With r²SCAN+rVV10, we obtain for HgPb2Br4 [C2/m] a mean atomic volume of 36.1 A^3/atom.

Calculations on Ga replacing Al (12-fold site) in Al6Co5 [C2/m] (1/18 substitution) with HSE yield a substitution energy E_sub of 0.47 eV.

Calculations on Au4Pd4PtBa3 [P2] with r²SCAN yield a mean atomic volume of 21.6 A^3/atom.

With HSE, we obtain for a neutral vacancy on the Zr sublattice in GaCuZr [F-43m] (48 atoms/cell) an average DOS within approximately ±0.4 eV of the Fermi level of 0.368 states/eV per atom.

With HSE, we obtain for the (110) surface of SnTe3 [P4/mmm] (15.7 Å film) a theoretical band-gap energy of 0.00 eV.

With r²SCAN, we obtain for the Zn2CdMgO4 (100) surface [I-4m2] (8.8 Å thick) a surface energy per unit area of 0.71 J/m2.

Calculations on Co substituting for Rh in YRhAl4Ge2 [R-3m] (1 in 4) with HSE yield an average DOS within approximately ±0.4 eV of the Fermi level of 0.215 states/eV per atom.

Calculations on a neutral Zn antisite on the Mg site (site 1 of 2) in Zn4Mg2SSe5 [P3m1] (48-atom supercell, elemental reference states) with DFT-LDA (remark: doubtful: it includes the strain energy of another functional's geometry) yield a defect formation energy of 1.23 eV.

With HSE, we obtain for a neutral Y vacancy (11-fold site) in Y6ZnTe2 [P-62m] (27-atom cell, from the pure elements) (remark: doubtful: it includes the strain energy of another functional's geometry) a defect formation energy of 1.49 eV.

Calculations on the (100) surface of Sb4SeTe5 [Imm2] (4.3 Å film) with HSE (remark: doubtful: it includes the strain energy of another functional's geometry) yield a surface energy per unit area of 0.06 J/m2.

Calculations on Mg replacing Cu in θ-CuAl2 [I4/mcm] (12.5% Mg doping) with r²SCAN (remark: doubtful: the k-mesh, or the interpolation on it, may be too coarse) yield an average DOS within approximately ±0.4 eV of the Fermi level of 0.316 states/eV per atom.

With HSE, we obtain for a (100) surface slab of ZnAuNi2 (ca. 8 Å thick, in the ordered crystal's own setting, outermost Au sites occupied by Cu) (remark: doubtful: the run may have ended in a false, metastable or unconverged electronic or spin state) a spin polarisation of the electronic states near the Fermi level of -5.80 %.

Calculations on Bi replacing Sn in SnSi5C6 [P-4m2] (1/4 substitution) with BLYP (remark: doubtful: it includes the strain energy of another functional's geometry) yield a substitution energy E_sub of 3.28 eV.

Calculations on a neutral In vacancy (next to 3 As and 1 P) in In5Ga3P3As5 [Pmm2] (32-atom cell, from the pure elements) with DFT-LDA (remark: doubtful: it includes the strain energy of another functional's geometry) yield a defect formation energy of 3.59 eV.

Calculations on Cl replacing S in ZrS [P4/nmm] (1/16 substitution) with r²SCAN+D3(BJ) yield a substitution energy E_sub of 1.53 eV.

With GGA-PBEsol, we obtain for the WV2 (10-10) surface [P-3m1] (11.0 Å thick) an average DOS within approximately ±0.2 eV of the Fermi level of 1.312 states/eV per atom.

With HSE, we obtain for the AlIn2La6 (10-10) surface [P-62m] (14.6 Å thick) an electron work function of 2.64 eV.

In experiments on NbGdO4 (C2/c), the optical gap is 4.93 eV (from a fit that allows for excitons, at an unstated temperature, by diffuse reflectance, on a powder). Calculations on the NbGdO4 (010) surface [C2/c] (16.5 Å thick) with HISS yield a theoretical band-gap energy of 5.58 eV.

Calculations on the (100) surface of BiCoO3 [Pnma] (10.9 Å film) with DFT-LDA (remark: doubtful: the gap is so narrow that the bands may be crossed or inverted) yield a theoretical direct band gap of 0.087 eV.

Calculations on a neutral Se antisite on the Te site (site 2 of 2) in Pb7S2Se2Te3 [P-1] (28-atom supercell, elemental reference states) with LAK (remark: doubtful: it includes the strain energy of another functional's geometry) yield a defect formation energy of -0.64 eV.

With HSE, we obtain for YZr11 [P6/mmm] an average DOS within approximately ±0.4 eV of the Fermi level of 0.882 states/eV per atom.

With DFT-LDA, we obtain for the AgYS2 (100) surface [C2/m] (13.0 Å thick) (remark: doubtful: it includes the strain energy of another functional's geometry) a surface energy per unit area of 0.47 J/m2.

With BLYP, we obtain for the Pb3S2Te (010) surface [C2/c] (13.0 Å thick) an E_vac − E_VBM of 4.48 eV.

With DFT-LDA, we obtain for Cd replacing In (site 1 of 2) in InCsBr3 [R-3] (1/6 substitution) (remark: doubtful: it includes the strain energy of another functional's geometry) a substitution energy E_sub of -0.11 eV.

Calculations on BaRh2SnAs [I4mm] with optB88-vdW yield an average DOS within approximately ±0.4 eV of the Fermi level of 0.498 states/eV per atom.

Calculations on the SnCu2Au2Sb (100) surface [I4mm] (8.3 Å thick) with HISS yield an electron work function of 4.56 eV.

Calculations on In substituting for Mo in NbMoSi2C4 [P3m1] (1 in 4) with r²SCAN (remark: doubtful: the average over energy may be far from the value at the Fermi level itself, and can even change the other way) yield an average DOS within approximately ±0.4 eV of the Fermi level of 0.403 states/eV per atom.

Calculations on N substituting for O in YAgPd6O8 [Pm-3] (1 in 16) with r²SCAN yield a substitution energy E_sub of 2.84 eV.

With r²SCAN+SOC, we obtain for Bi replacing Sn in SnNbS2Se2 [P-3m1] (1/4 substitution) an average DOS within approximately ±0.4 eV of the Fermi level of 0.373 states/eV per atom.

With GGA-PBEsol, we obtain for the NiCo2Ru (11-20) surface [P-6m2] (6.4 Å thick) an average DOS within approximately ±0.2 eV of the Fermi level of 1.459 states/eV per atom, a spin polarisation of the electronic states near the Fermi level of -43.28 % and a maximum spin magnetic moment on a single atom of 1.814 μ_B.

With HSE, we obtain for the diamond cubic Si (311) surface [Fd-3m] (hydrogen-terminated film, 13.1 Å thick) an E_vac − E_VBM of 5.23 eV.

Calculations on a neutral vacancy on the Mn sublattice in SnMnTl2Te4 [I-42m] (32-atom supercell, elemental reference states) with SevenNet-l3i5 (machine-learned potential) (remark: not the ground state) yield a defect formation energy of 0.53 eV.